We ran PBEsol on titanium(II) sulfide [P-6m2] (+0.8% biaxial strain in the (11-20) plane) and found that its atomic volume is 14.4 A^3/atom. Experimentally, unstrained TiS (R-3m) has a volume of 14.86 Å³/atom (diffraction). When H8N2ClF [F-43m] (at 2.5 GPa) is calculated with HSE06, the calculated energy band gap is 7.53 eV.